Calculated properties

rhombohedral ZrVC (zirconium vanadium carbide) [No. 160]
functional: DFT (PBEsol)
calculated density: 6.314 g/cm3
average nearest-neighbor distance ⟨dNN⟩: 2.111 Å
unit-cell edge length a: 3.139 Å
length of lattice vector c: 14.26 Å
mean V-site bond distance (CN = 3): 2.021 Å

MoCoAgCu [F-43m]
functional: DFT (PBE)
net magnetic moment μ: 0.23 μB/atom

half-Heusler SnCuMg
functional: DFT (PBEsol)
formation energy from the elements: -0.20 eV/atom

ZnAl2Se4 [I-4]
functional: DFT (PBEsol)
unit-cell edge length a: 5.519 Å
length of lattice vector c: 10.83 Å
calculated density: 4.380 g/cm3
average nearest-neighbor distance ⟨dNN⟩: 2.414 Å
observed: a = 5.503, c = 10.9 Å (defect chalcopyrite, 298 K), density = 4.37 g/cm³ (direct experimental density, not x-ray)

Mg2SiO4 [Fd-3m]
functional: DFT (PBEsol)
remark: doubtful
hole eff. mass (directional harmonic avg.): 2.639 m0

trigonal intermetallic Y3Mg2Tl [No. 164]
functional: DFT-LDA
average DOS within approximately ±0.4 eV of the Fermi level: 0.868 states/eV per atom
shear modulus (VRH average): 28.44 GPa
isotropic Young's modulus in the Voigt–Reuss–Hill (VRH) scheme: 72.91 GPa
largest normal-mode wavenumber at the simulation cell's Brillouin-zone center: 236.1 cm^-1
alloy formation enthalpy from the Pm-3m parent compounds YTl and YMg: -28.87 meV atom⁻¹
Poisson's ratio (Hill): 0.282

wurtzite CdSe [No. 186]
functional: r2SCAN meta-GGA
atomic volume: 28.9 Å3/atom
observed: volume = 28.05 Å³/atom (diffraction)

WAlN2 [P3m1]
functional: vdW-DF-cx
atomic volume: 11.1 Å3/atom

Ag3Cu3Sn2 [P-6m2]
functional: DFT (PBEsol)
calculated density: 9.667 g/cm3
average nearest-neighbor distance ⟨dNN⟩: 2.769 Å
unit-cell edge length a: 5.781 Å
length of lattice vector c: 4.462 Å
mean Ag-site bond distance (CN = 12): 2.833 Å

D022 Pt3V [No. 139]
functional: DFT (PBEsol)
average DOS within approximately ±0.2 eV of the Fermi level: 0.934 states/eV per atom
avg. Fermi velocity vF: 2.999 10⁵ m/s
spin polarisation near the Fermi level: 25.31 %
max. atomic spin moment ms: 0.459 Bohr magnetons
observed: Pt3V (phase not stated): ordered moment = 1 μB (for V, 1.7 K, atomically ordered)

WPtGe2 [Fm-3m]
functional: DFT (PBE)
atomic volume: 15.5 Å3/atom

B1 HfC, at 16 gigapascals
functional: r2SCAN meta-GGA
atomic volume: 11.8 Å3/atom

zinc-blende ZnS, under uniaxial strain of -0.75% in the [111] direction
functional: DFT (PBEsol)
unit-cell edge length a: 5.345 Å
calculated density: 4.238 g/cm3
average nearest-neighbor distance ⟨dNN⟩: 2.311 Å
shortest Zn–X distance (X in the first shell): 2.311 Å
maximum first-shell bond length around zinc: 2.316 Å
observed: unstrained ZnS (F-43m): a = 5.41 Å (quoted from Landolt-Börnstein); unstrained ZnS (β, F-43m): density = 4.09 g/cm³ (300 K)

InAlN2 [R3m]
functional: DFT (PBEsol)
calculated density: 5.468 g/cm3
average nearest-neighbor distance ⟨dNN⟩: 1.951 Å
unit-cell edge length a: 3.301 Å
length of lattice vector c: 16.39 Å
mean In-site bond distance (CN = 4): 2.117 Å

zinc-blende AlP [No. 216]
functional: PET-OMAD-S+D3(BJ) (machine-learned potential)
atomic volume: 20.0 Å3/atom

rock-salt NaBr [Fm-3m]
functional: DFT (PBEsol)
unit-cell edge length a: 5.921 Å
calculated density: 3.292 g/cm3
average nearest-neighbor distance ⟨dNN⟩: 2.961 Å
mean bond length at the Na site for 6-fold coordination: 2.961 Å
observed: a = 5.973 Å (rock salt), density = 3.21 g/cm³ (cubic, 293 K)

tetragonal GaAl2N3 (gallium aluminum nitride) [No. 119]
functional: HSE06@PBE
theoretical direct band gap: 4.574 eV
observed: GaAl2N3 (alloy, P63mc): band gap = 4.87 eV (film, optical transmittance and reflectance)

wurtzite BP, at 3 gigapascals
functional: GFN1-xTB (tight binding)
softest optical mode frequency at q = 0 (negative if unstable): 190.1 cm^-1

cubic ScNiSb (scandium nickel antimonide) [No. 216], fixed LuNiSb cell
functional: DFT (PBEsol)
average nearest-neighbor distance ⟨dNN⟩: 2.678 Å
mean Sc-site bond distance (CN = 4): 2.678 Å

scheelite-type CaSeO4
functional: DFT (PBEsol)
shear modulus (VRH average): 40.86 GPa
isotropic Young's modulus in the Voigt–Reuss–Hill (VRH) scheme: 105.7 GPa
C11: 154.0 GPa
C12: 68.88 GPa
C13: 53.22 GPa

layered CoLiO2 [No. 166], -0.75% biaxial strain parallel to (0001)
functional: RPBE
E_strain: 0.996 meV atom⁻¹
⟨σ∥⟩ (tension positive): -2.980 GPa

NaTaN2 [R-3m]
functional: DFT-LDA
atomic volume: 11.5 Å3/atom

rhombohedral LiAsO3 [No. 167]
functional: SevenNet-l3i5+D3(BJ) (machine-learned potential)
bulk modulus: 44 GPa

gray tin (Sn), at 6 gigapascals
functional: DFT (PBE)
average DOS within approximately ±0.2 eV of the Fermi level: 0.028 states/eV per atom